Simulation summary

monoclinic BiSbS3 (C2/m), isolated sheet, 2-layer-thick film | HSEsol | calculated smallest direct gap 1.342 eV
YScIn2N4 (Pm), C substituting for N (site 5 of 8), 6.25% C | PBEsol | net spin moment of the cell 0.957 μB | largest spin moment on one atom 0.200 μB
rock-salt LaAs, Zr substitutional on La, 1 of 27 replaced | revPBE (remark: doubtful: it includes the strain energy of another functional's geometry) | substitution energy 1.15 eV
LiLaTi2O6 (Pmm2), Nb substituting for Ti, 1 in 8 | r2SCAN+D3(BJ) (remark: doubtful: it includes the strain energy of another functional's geometry) | substitution energy 1.67 eV
monoclinic RbKSe3 (Cm) | PBEsol | mean distance from Rb to its 7 nearest neighbours 3.426 Å
TlGaSe2 (I4/mcm), (100) surface, 15.6 Å film | r2SCAN | electron affinity 4.83 eV
Au | r2SCAN+D3(BJ) | density of states within about 0.4 eV of the Fermi level 0.293 states/eV per atom
Ir2NiSi6 (Immm), (100) surface, 7.8 Å film | RPBE | work function 4.65 eV
monoclinic SiGeN2O (P2_1) | MACE-MPA-0 (machine-learned potential) | volume 13.2 Å³/atom
wurtzite CdSe (P63mc), (11-20) surface, 4.3 Å film | PBE+D3(BJ) | ionization energy 6.00 eV; vs expt.: CdSe (P63mc): ionisation energy 6.62 eV (photoemission)
orthorhombic TiSiO4(010) (Cmmm), 15.6 Å thick film | PBE | electron affinity 6.55 eV
CoCuSi2, (010) film, about 11 Å thick (on the ordered crystal's own axes), with Li for the outermost Cu | PBE | calculated band gap 0.00 eV
orthorhombic PtPdGeSi(010) (Pmc2_1), 6.2 Å thick film | MACE-MPA-0 (machine-learned potential) | surface energy 1.49 J/m2
Ti (Fm-3m), neutral Ti interstitial, 27-atom cell, from the pure elements | PBEsol | defect formation energy 3.28 eV
monoclinic Ta4Nb2N3 (Cm) | PBEsol | lattice constant a 5.270 Å | lattice constant b 9.104 Å | lattice constant c 4.929 Å | density 13.36 g/cm³ | mean distance to the nearest neighbour 2.139 Å | β of the conventional cell 90.01 °
orthorhombic Hf4Al3 (Cmmm), Ga substitutional on Al, 1 of 12 replaced | PBE | density of states within about 0.4 eV of the Fermi level 0.462 states/eV per atom
ordered W0.5Mo0.5, thin film exposing the (001) face, film thickness ~13 Å, {110}-oriented with respect to the parent cubic axes, Ta in place of the outermost Mo | PBEsol (remark: doubtful: the result may have an error that comes from the set-up or the analysis) | distance from a replaced site to the nearest atom of the rest of the film 2.724 Å
gamma-P3N5(100), 5.2 Å thick film | LAK | ionization energy 5.88 eV
orthorhombic HfO2(001) (Pbca), 10.2 Å thick film | PBE | ionization energy 7.23 eV
orthorhombic HfGeO4(100) (Cmmm), 6.6 Å thick film | HSE06@PBE | calculated smallest direct gap 3.127 eV
cubic ZrNi4Zn (F-43m), neutral Ni vacancy defect, supercell of 24 atoms | LDA | density of states within about 0.4 eV of the Fermi level 0.688 states/eV per atom
CdZnO2 (R3m), neutral O vacancy (next to 3 Cd and 1 Zn), 28-atom cell, from the pure elements | PBEsol | defect formation energy 1.97 eV
NaBiSe2 (R3m), (11-20) surface, 9.8 Å film | r2SCAN+D3(BJ) | electron affinity 3.74 eV
fluorite-type PtGa2 | r2SCAN | lattice constant a 5.935 Å; vs expt.: a = 5.923 Å (cubic)